Simulation summary

(100) theta-aluminium oxide surface [C2/m], 5.8-Å-thick slab by DFT-r2SCAN → electron affinity 2.14 eV; vs experiment: Al2O3 (phase not stated): electron affinity 1.92 eV
Hf<sub>2</sub>ZrTiO<sub>8</sub> [Pmm2], neutral Vac<sub>O</sub> (site 8 of 8), supercell size: 24 atoms by DFT-PBE (remark: doubtful) → net spin moment of the cell 0.123 μB, largest spin moment on one atom 0.014 μB
BaSb2O6 [P-31m], neutral Sb interstitial, 27-atom cell by DFT-PBEsol → largest shift of a host atom 0.929 Å
Cu2InGaO4 [P-3m1] by PBE+U → calculated widest gap near the Fermi level 0.447 eV, calculated gap between filled and empty levels 0.447 eV
Sn3Si2GeO12 [P1] by DFT-PBE (remark: doubtful) → hole mass (harmonic mean over directions) 6.268 m_e
Zr2SeTe3 [P3m1], neutral Te vacancy (site 3 of 3), 24-atom cell by DFT (LDA) → density of states within about 0.4 eV of the Fermi level 0.439 states/eV per atom
Hf<sub>2</sub>ZrSe<sub>6</sub> [P-31m], 2D form, 2-layer by HSE06@PBE → ionization energy 5.88 eV
scheelite-type RbTcO4 [I41/a], (001) surface, 6.5 Å film by MS2 (remark: doubtful: it includes the strain energy of another functional's geometry) → surface energy 0.14 J/m2
TiSnSe<sub>4</sub> [P2/m], Bi<sub>Se</sub> (next to 1 Sn and 2 Ti), 1 out of 16 by DFT (LDA) → density of states within about 0.4 eV of the Fermi level 0.295 states/eV per atom
(110) Heusler ScCu<sub>2</sub>In surface, 9.1-Å-thick slab by DFT-PBE → density of states within about 0.2 eV of the Fermi level 0.630 states/eV per atom
Al<sub>2</sub>MnCu [P4/mmm] by DFT-PBE → lattice constant a 2.805 Å, lattice constant c 6.729 Å, density 5.409 g/cm³, mean distance to the nearest neighbour 2.597 Å, shortest distance between two atoms 2.593 Å
(010) ordered Ga<sub>0.75</sub>Al<sub>0.25</sub>N surface [Cm], 8.0-Å-thick slab by HSE06@PBE → calculated band gap 3.05 eV; vs experiment: Ga0.75Al0.25N (alloy, amorphous): optical gap 4.1 eV (film, from transmission cutoff near 300 nm, UV-visible transmission)
NiClBr [R3m], 2D form, 1 monolayer by PBE+D3(BJ) (remark: doubtful) → ionization energy 5.91 eV
(100) eta-Ta<sub>2</sub>N<sub>3</sub> surface [Pnma], 8.2-Å-thick slab by MACE-MPA-0 (machine-learned potential) → surface energy 1.76 J/m2
ordered Zn<sub>0.75</sub>Cd<sub>0.25</sub>Cl<sub>2</sub> [R-3m] by rev-vdW-DF2 → formation energy -1.22 eV/atom
ordered Ge<sub>2.5</sub>Si<sub>0.5</sub>N<sub>4</sub> [I-4] by revPBE+D3(BJ) → elastic constant C13 147.8 GPa, elastic constant C33 271.8 GPa, elastic constant C44 162.1 GPa, Poisson's ratio (Hill average) 0.259, Vickers hardness (empirical estimate) 16.20 GPa
CrFeRh<sub>2</sub> [Pmmm] by MACE-MPA-0 (machine-learned potential) (remark: without LO-TO splitting) → highest zone-center phonon frequency 208 cm-1
In<sub>2</sub>AlAs<sub>2</sub>Sb [Imm2], Pb<sub>In</sub> (next to 4 As), 1 out of 10 by DFT-PBEsol (remark: doubtful) → substitution energy 0.98 eV
(010) GeSn<sub>2</sub>N<sub>4</sub> surface [P2<sub>1</sub>/m], 5.0-Å-thick slab by DFT-PBEsol → surface energy 1.76 J/m2
α-As2Te3 [C2/m] by PET-MAD-S 1.6 (machine-learned potential) → formation energy -0.01 eV/atom; vs experiment: formation enthalpy -37.7 kJ/mol (monoclinic, 298.15 K)
MgScPtSi [P63mc] by MACE-MPA-0 (machine-learned potential) → volume 17.5 Å³/atom
BiScSTe<sub>2</sub> [R3m] by DFT-PBEsol (remark: doubtful: the gap is so narrow that the bands may be inverted) → hole mass (harmonic mean over directions) 0.127 m_e
(11-20) Si<sub>3</sub>C surface [R3m], 9.9-Å-thick slab by PET-MAD-S 1.6 (machine-learned potential) → surface energy 0.93 J/m2
PtCuAl<sub>4</sub> [R-3m], Sn<sub>Al</sub> (10-fold site), 1 out of 16 by DFT-PBE → density of states within about 0.4 eV of the Fermi level 0.335 states/eV per atom
(010) Ga<sub>2</sub>Al<sub>2</sub>P<sub>3</sub>As surface [Cm], 5.9-Å-thick slab by r2SCAN+rVV10 → ionization energy 5.71 eV
(010) InGaS<sub>3</sub> surface [Cm], 3.8-Å-thick slab by MACE-MPA-0 (machine-learned potential) → surface energy 0.27 J/m2
Cd5S4Te [R3m], (11-20) surface, 4.2 Å film by DFT-PBEsol → calculated smallest direct gap 2.079 eV; vs experiment: CdS0.8Te0.2 (alloy, wurtzite, P63mc): optical gap 2.0 eV (film, direct allowed transition, optical transmission)
Pd3CuSn4 [P-3m1], (10-10) surface, 7.1 Å film by DFT-PBE → surface energy 0.84 J/m2
Hf<sub>3</sub>P<sub>2</sub>S<sub>3</sub> [P-62m] by DFT-PBE → volume 19.5 Å³/atom
MgSnGe4O6, sheet by DFT-HSE06 (remark: doubtful: it includes the strain energy of another functional's geometry) → energy of mixing from MgSn5O6 and MgGe5O6 as such sheets -0.912 meV/atom
NbSiAs [P4/nmm] by DFT-PBE (remark: doubtful: it includes the strain energy of another functional's geometry) → formation energy -0.58 eV/atom
RbO3I [R3m] by DFT-r2SCAN → volume 18.7 Å³/atom; vs experiment: RbO3I (Pm-3m): volume 18.47 Å³/atom (diffraction)